First-principles data

Al₈Cu₃Co (C2, No. 5) was studied in DFT-PBE, where its volume equals 14.6 Å³/atom. tetragonal germanium disulfide (I4̄2d, No. 122) was studied in PBE+D3(BJ), where its volume equals 22.9 Å³/atom. In the lab, GeS2 (I-42d) shows a volume of 22.88 Å³/atom (diffraction). W₃MoS₈ (Imm2, No. 44) (+1.6% biaxial strain in the (001) plane) was studied in PBE+D3(BJ), where its hole mass (harmonic mean over directions) equals 0.690 m_e, its energy relative to the unstrained cell equals 3.867 meV/atom and its mean in-plane stress, positive in tension equals 2.293 GPa. alpha-tin was studied in DFT-PBE (remark: without LO-TO splitting), where its highest zone-center phonon equals 174 cm-1. In experiments on Sn (alpha-Sn, diamond structure, Fd-3m), the highest zone-centre phonon is 197 cm⁻¹ (film, Raman spectroscopy). Pb₄S₂SeTe (Pm, No. 6) was studied in DFT (LDA), where its volume equals 27.4 Å³/atom. HAlO₂ (Pmn2₁, No. 31) was studied in r2SCAN+D4+SOC, where its bulk modulus equals 179 GPa. When it is measured, the bulk modulus is 162.9 GPa (single crystal, Brillouin scattering). Within DFT-PBE, Zn₃CdSe₄ (Amm2, No. 38) is found to have a calculated band gap of 0.83 eV. In experiments on Zn3CdSe4 (alloy, F-43m), the band gap is 2.46 eV (film, 15 K, photoluminescence). Cr₃Zn₂SbO₈ (C2/m, No. 12) was studied in PBE+U, where its formation energy equals -2.00 eV/atom. GeSiO₄ (Cmmm, No. 65) (+1.5% uniaxial strain along [100], other dimensions held) was studied in DFT-PBE, where its mean distance to the nearest neighbour equals 1.835 Å, its shortest distance from O to its first shell of neighbours equals 1.807 Å and its longest distance from O to its first shell of neighbours equals 1.959 Å. CuIrSbAs (P3m1, No. 156) (on the lattice of CoCuSbAs) was studied in DFT-PBEsol, where its mean distance to the nearest neighbour equals 2.485 Å and its mean distance from the Ir site to its 8 nearest neighbours equals 2.540 Å. AlN (aluminum nitride) (P6̄m2, No. 187) was studied in DFT (LDA) (remark: doubtful: it includes the strain energy of another functional's geometry), where its formation energy equals -0.99 eV/atom. When AlN (hexagonal, P63mc) is measured, the formation enthalpy is -318 kJ/mol (298.15 K). Within DFT-r2SCAN, Ag₂AlBZrO₆ (R3m, No. 160) (remark: doubtful: it includes the strain energy of another functional's geometry) is found to have a formation energy of -2.16 eV/atom. Within r2SCAN+rVV10, VPbSe₃ (Pm3̄m, No. 221) (remark: not the ground state; doubtful) is found to have a magnetic moment of 0.23 μB/atom. SnCoAg₂ (F4̄3m, No. 216) was studied in DFT-PBEsol, where its density of states within about 0.2 eV of the Fermi level equals 0.717 states/eV per atom, its mean Fermi velocity equals 4.293 10⁵ m/s, its spin polarisation near the Fermi level equals -41.17 % and its largest spin moment on one atom equals 0.900 μB. Within MACE-MPA-0 (machine-learned potential), PbZrSrBaO₆ (Pmmm, No. 47) (remark: without LO-TO splitting) is found to have a highest zone-center phonon of 699 cm-1. Within MACE-MPA-0 (machine-learned potential), TaHfSr₂O₆ (C2/m, No. 12) (remark: without LO-TO splitting) is found to have a highest zone-center phonon of 688 cm-1.